CoFe7 in No. 166
functional: SevenNet-l3i5 (machine-learned potential)
enthalpy of formation: -0.05 eV atom⁻¹

Au2OS3Y2 in No. 6
functional: r2SCAN
remark: doubtful: it relaxed to a cell whose proportions differ from the given one's by over 8%
enthalpy of formation: -1.68 eV atom⁻¹

F6HgNaRb in No. 149
functional: WC
remark: doubtful: it includes the strain energy of another functional's geometry
enthalpy of formation: -1.74 eV atom⁻¹

delafossite CuLaO2 in No. 166, -2.4% equibiaxial strain in (0001)
functional: PBEsol
strain energy per atom: 11.40 meV atom⁻¹
avg. in-plane stress (+ = tension): -4.388 GPa

wurtzite SZn in No. 186
functional: HISS
remark: without LO-TO splitting
maximum zone-center phonon frequency (no LO-TO splitting): 348 cm⁻¹
lab value: SZn (F-43m): highest zone-centre phonon 278 cm⁻¹ (at 16 K, by Raman scattering)

Cu2MnSe4Si in No. 121, keeping the Cu2CdSiSe4 lattice
functional: r2SCAN
min. optical phonon freq. at Γ (imag. as negative): 59.87 cm⁻¹

C3NbTaV in No. 164
functional: MS-B86bl
V/N: 10.4 Å3/atom

InZnZr2 in No. 47
functional: HSE06
DOS near EF (about ±0.2 eV): 0.542 states/eV per atom
average Fermi velocity: 4.456 10⁵ m/s
modulus of rigidity (Hill average): 46.39 GPa
Young's modulus (Voigt–Reuss–Hill average): 120.8 GPa
Poisson's ratio (Voigt–Reuss–Hill average): 0.302
polycrystalline longitudinal elastic wave velocity vl: 4.686 km/s

Cu2O6RbSc3 in No. 12
functional: PBEsol
remark: doubtful: it relaxed to a cell whose proportions differ from the given one's by over 8%
enthalpy of formation: -2.42 eV atom⁻¹

Se3TaTeW in No. 156, +4.5% [0001]/[1-100] shear strain
functional: HSE06+D3(BJ)
theoretical bandgap: 0.00 eV

Cu2ZnSnSe4 in I-42m, +1% biaxial strain in the (110) plane
functional: HSE06
theoretical bandgap: 0.56 eV
lab value: unstrained Cu2ZnSnSe4 (kesterite, I-4): band gap 1.0 eV (approximate value)

NiRh4 in No. 87, at a pressure of 2.5 GPa
functional: HSE03
DOS near EF (about ±0.2 eV): 1.096 states/eV per atom

Mn2OsSi in Pmmm
functional: MACE-MPA-0 (machine-learned potential)
remark: without LO-TO splitting
maximum zone-center phonon frequency (no LO-TO splitting): 321 cm⁻¹

Ag2Al2SeS3 in C2
functional: HSE06
enthalpy of formation: -0.87 eV atom⁻¹

CaC2-II in C2/c
functional: LDA
V/N: 14.9 Å3/atom
lab value: CaC2 (P-1): volume 16.32 Å³/atom (diffraction)

Ag4F3H in No. 221
functional: AM05
remark: doubtful: the k-mesh, or the interpolation on it, may be too coarse
⟨ε∞⟩: 8.367